| compound | symmetry | case | experiment | method | remark | result |
|---|---|---|---|---|---|---|
| Cu2Ag3 | R-3m | Cu-site Zn (next to 3 Ag and 9 Cu), substitution level 1/16 | - | BEEF-vdW | - | density of states within about 0.4 eV of the Fermi energy 0.291 states/eV per atom |
| PtSi4P4 | P1 | As substituting for P (site 3 of 4), 25% As | - | HSE06 hybrid DFT | - | calculated widest gap in the density of states around E_F 0.447 eV; calculated electronic gap between occupied and empty levels 0.447 eV |
| IrBaO3 | C2/c | Ba-site La (10-fold site), substitution level 1/6 | - | r²SCAN+rVV10 | - | density of states within about 0.4 eV of the Fermi energy 0.555 states/eV per atom |
| BiZnCu | F-43m | Bi-site Te, 12.5% Te substitution | - | DFT (PBEsol) | - | density of states within about 0.4 eV of the Fermi energy 0.317 states/eV per atom |
| V2ScB6(10-10) surface | P6/mmm | 9.1 Å thick | - | r2SCAN meta-GGA | - | E_vac − E_F 5.42 eV |
| Cu2TeSe3 | Cc | (010) surface, 11.4 Å film | - | HSE06 hybrid DFT | - | surface energy per unit area 0.14 J/m^2 |
| MoTa3(101) surface | P4/nmm | 9.4 Å thick | - | MACE-MPA-0 (machine-learned potential) | - | surface energy per unit area 2.85 J/m^2 |
| Cu4Ba2GeSb3 | P-4m2 | - | - | HSE06 hybrid DFT | - | density of states within about 0.4 eV of the Fermi energy 0.283 states/eV per atom |
| Cu5Au4Pt | P4/mmm | - | - | SCAN+rVV10 | - | density of states within about 0.2 eV of the Fermi energy 0.308 states/eV per atom |
| Ga2In6NAs7 | P1 | - | - | PET-OMat-S (machine-learned potential) | - | bulk elastic modulus 51 GPa |
| V3WSe8 | - | 2D sheet | - | DFT (PBEsol) | - | E_vac − E_F 5.47 eV |
| Ga2PtIrBa(100) surface | P4/nmm | 4.4 Å thick | - | optB88-vdW | - | density of states within about 0.2 eV of the Fermi energy 0.636 states/eV per atom |
| InIr2W | P4/mmm | - | - | DFT (PBEsol) | - | density of states within about 0.2 eV of the Fermi energy 0.437 states/eV per atom; average electron speed at the Fermi level 6.987 10⁵ m/s; G_H 116.7 GPa; Young's modulus (Voigt–Reuss–Hill average) 303.7 GPa; elastic stiffness c11 495.1 GPa; elastic stiffness c12 119.4 GPa |
| BiAu2Mg(110) surface | P4/mmm | 12.1 Å thick | - | r²SCAN+D4 | doubtful | density of states within about 0.2 eV of the Fermi energy 0.306 states/eV per atom |
| MnGeCl4 | C2/m | neutral interstitial H atom, 36-atom host supercell | - | r²SCAN+rVV10 | - | largest host-atom relaxation distance 1.294 Å |
| beta-GaAgO2(010) surface | - | 3.5 Å thick | - | HSE06 hybrid DFT | - | average nearest-neighbor distance 1.862 Å; geometric slab thickness excluding atomic radii 2.728 Å; smallest interatomic separation 1.760 Å |
| Mo2Ta3 | R-3m | Ta-site Zr (next to 7 Mo and 7 Ta), substitution level 1/21 | - | HSE06 hybrid DFT | - | density of states within about 0.4 eV of the Fermi energy 0.650 states/eV per atom |
| ZnCN2(110) surface | I-42d | 12.4 Å thick | - | HSE06 hybrid DFT | - | ionization potential 6.92 eV |
| Pb3CdSSe3 | Imm2 | sheet, 2 layers | - | r²SCAN+rVV10 | - | energy of cleavage 0.47 J/m^2 |
| GaCu2Zr | Fm-3m | Ga-site Hg, substitution level 1/8 | - | r²SCAN+D3(BJ)-ATM | doubtful | substitutional energy 0.53 eV |
| Ti5AlSn2 | I4/mcm | (100) surface, 10.5 Å film | - | DFT (PBEsol) | - | density of states within about 0.2 eV of the Fermi energy 1.394 states/eV per atom |
| Zn5Pd | P-62m | - | - | DFT-LDA | - | density of states within about 0.4 eV of the Fermi energy 0.249 states/eV per atom |
| wolframite-type TaGaO4 | - | - | band gap 4.61 eV (powder, diffuse reflectance) | r²SCAN+D3(BJ) | - | calculated widest gap in the density of states around E_F 4.116 eV; calculated electronic gap between occupied and empty levels 4.116 eV |
| Zr4C3P | R-3m | - | - | HSE06 hybrid DFT | - | calculated band gap E_g 0.00 eV |